According to DFT (LDA), ilmenite-type LiAsO3 in R-3 has a lattice constant a of 4.805 Å and a lattice constant c of 13.89 Å. Experimentally, it has a = 4.808, c = 14.21 Å (diffraction).
According to DFT-r2SCAN, Cd5HgS3Te3 in P3m1 has a lattice constant a of 4.402 Å and a lattice constant c of 21.66 Å.
According to DFT-r2SCAN, Si_I (site 1 of 2) in ZnI2O6 in P21 (25% Si doping) has a lattice constant a of 5.305 Å, a lattice constant b of 5.320 Å, a lattice constant c of 8.922 Å, a mean distance from the doped site to its 3 nearest neighbours of 1.620 Å and a change in volume per atom of -6.785 %.
According to DFT-PBEsol, anduoite (RuAs2) has a lattice constant a of 5.431 Å, a lattice constant b of 6.171 Å, a lattice constant c of 2.967 Å, a density of 8.380 g/cm³, a mean distance to the nearest neighbour of 2.435 Å and a shortest distance between two atoms of 2.435 Å. In the lab, it shows a = 5.41, b = 6.17 Å (on the paper's own axes) and a density of 8.364 g/cm³ (loellingite, 298 K).
According to DFT-PBEsol, Ti2GeO6 in C2 (remark: doubtful) has a lattice constant a of 9.105 Å, a lattice constant c of 5.891 Å and a mean distance from Ge to its 4 nearest neighbours of 1.766 Å.
At the DFT-PBEsol level, Cu2NiSn in Pmn21 shows a lattice constant a of 4.263 Å, a lattice constant b of 4.611 Å, a lattice constant c of 5.401 Å, a density of 9.525 g/cm³, a mean distance to the nearest neighbour of 2.563 Å and a shortest distance between two atoms of 2.530 Å.
According to DFT-PBEsol, Zr3GeO8 in I-42m has a lattice constant a of 4.994 Å, a lattice constant c of 10.41 Å, a density of 6.068 g/cm³, a mean distance to the nearest neighbour of 1.948 Å and a mean distance from Zr to its 4 nearest neighbours of 2.081 Å. In the lab, it shows a = 5.005, c = 10.452 Å (diffraction).
At the DFT-PBEsol level, Mo substituting for Ta in Ta2O5 in Cmmm (1 in 8) shows a lattice constant a of 3.850 Å, a lattice constant b of 12.89 Å, a lattice constant c of 3.878 Å, a mean distance from the doped site to its 6 nearest neighbours of 1.963 Å and a change in volume per atom of -0.173 %.
At the r2SCAN+D3(BJ) level, Ge substituting for Al in In2AlGaTe4 in P3m1 (1 in 4) shows a lattice constant a of 4.200 Å, a lattice constant c of 17.58 Å, a mean distance from the doped site to its 4 nearest neighbours of 2.723 Å and a change in volume per atom of 0.259 %.
At the PBE+D3(BJ) level, Sb_S in PtSTe in P3m1 (16.7% Sb doping) shows a lattice constant a of 3.867 Å, a lattice constant c of 4.827 Å, a mean distance from the doped site to its 3 nearest neighbours of 2.652 Å and a change in volume per atom of 3.648 %.
At the DFT-PBEsol level, TiNbRu2 in Fm-3m shows a lattice constant a of 6.187 Å.
At the DFT-PBEsol level, TiSnO4 in I-4m2 shows a lattice constant a of 3.847 Å, a lattice constant c of 10.29 Å, a density of 5.027 g/cm³, a mean distance to the nearest neighbour of 1.985 Å and a shortest distance between two atoms of 1.974 Å.